When MnSn(PO4)2 (space group P21/m, monoclinic) is calculated with HSE06, the theoretical minimum direct band gap is 3.03 eV and the theoretical E_gap with SO coupling is 3.03 eV.
We ran HSE06 on Na2CoPd2O6 (space group C2/m, monoclinic) and found that its theoretical minimum direct band gap is 2.20 eV.
We ran r2SCAN on NdOsO4 (space group Pna21) (remark: 4f levels left out) and found that its theoretical minimum direct band gap is 1.06 eV and its theoretical E_gap with SO coupling is 0.72 eV.
When C6H10EuN3O11P2 (space group C2/c) is calculated with HSE06, the theoretical minimum direct band gap is 2.99 eV.
When CaPaNb2O8 (space group I-4, tetragonal) is calculated with r2SCAN, the theoretical minimum direct band gap is 0.56 eV and the theoretical E_gap with SO coupling is 0.32 eV.
When TlBiBr4 (space group C2/c, monoclinic) is calculated with HSE06, the theoretical minimum direct band gap is 3.56 eV, the theoretical E_gap with SO coupling is 2.55 eV and the theoretical SOC-corrected minimum direct gap is 2.71 eV.
When monoclinic KClO3 is calculated with HSE06, the theoretical minimum direct band gap is 7.18 eV and the theoretical E_gap with SO coupling is 7.18 eV. In the lab, it shows a band gap of 8.0 eV (reflection and photoemission yield spectra).
We ran HSE06 on CsZn2NpCl8 (space group R-3, rhombohedral) and found that its theoretical minimum direct band gap is 3.89 eV.
When Tl2CdSnSe4 (space group I-42m, tetragonal) is calculated with r²SCAN+rVV10, the theoretical minimum direct band gap is 0.92 eV and the theoretical E_gap with SO coupling is 0.70 eV. Experimentally, Tl2CdSnSe4 (I-42m) has a band gap of 1.39 eV (optical).
When Na3PmCl6 (space group R3, rhombohedral) is calculated with HSE06 (remark: 4f levels left out), the theoretical minimum direct band gap is 6.61 eV.
We ran HSE06 on SrMoON2 (space group Pmc21) and found that its theoretical minimum direct band gap is 1.77 eV and its theoretical E_gap with SO coupling is 1.41 eV.
When LiZn4As3 (space group R-3m, rhombohedral) is calculated with HSE06, the theoretical minimum direct band gap is 0.95 eV and the theoretical E_gap with SO coupling is 0.61 eV.
We ran HSE06 on Ba2MgNpS5 (space group Cmc21, orthorhombic) and found that its theoretical minimum direct band gap is 2.60 eV.
When CsMg2In2Cl7 (space group R32, rhombohedral) is calculated with HSE06, the theoretical minimum direct band gap is 4.33 eV and the theoretical E_gap with SO coupling is 3.98 eV.
We ran HSE06 on Na4P2Se6 (space group C2/m, monoclinic) and found that its theoretical minimum direct band gap is 3.02 eV and its theoretical E_gap with SO coupling is 2.73 eV.
We ran HSE06 on C11H11Br2N2Sb (space group P21/m) and found that its theoretical minimum direct band gap is 2.86 eV, its theoretical E_gap with SO coupling is 2.78 eV and its theoretical SOC-corrected minimum direct gap is 2.83 eV.
When FrLiCu2Cl4 (space group I222, orthorhombic) is calculated with HSE06, the theoretical minimum direct band gap is 4.54 eV, the theoretical E_gap with SO coupling is 3.93 eV and the theoretical SOC-corrected minimum direct gap is 4.52 eV.
When LiCa2CoN2 (space group P42/mnm, tetragonal) is calculated with HSE06, the theoretical minimum direct band gap is 2.29 eV.
We ran HSE06 on RbFeNbTe3 (space group P21/m) and found that its theoretical minimum direct band gap is 0.35 eV.
We ran HSE06 on CsHSeO4 (space group P21/c, monoclinic) and found that its theoretical minimum direct band gap is 5.97 eV and its theoretical E_gap with SO coupling is 5.97 eV.
When Hf2ON2 (space group P1, triclinic) is calculated with r2SCAN, the theoretical minimum direct band gap is 2.47 eV and the theoretical E_gap with SO coupling is 2.47 eV.
We ran HSE06 on Ge2MoO6 (space group C2/c, monoclinic) and found that its theoretical minimum direct band gap is 1.78 eV.
When LiSrCeCl6 (space group P-31c, trigonal) is calculated with HSE06, the theoretical minimum direct band gap is 4.83 eV.
We ran HSE06 on GaSnBrCl2 (space group P21/m, monoclinic) and found that its theoretical minimum direct band gap is 3.58 eV, its theoretical E_gap with SO coupling is 3.44 eV and its theoretical SOC-corrected minimum direct gap is 3.52 eV.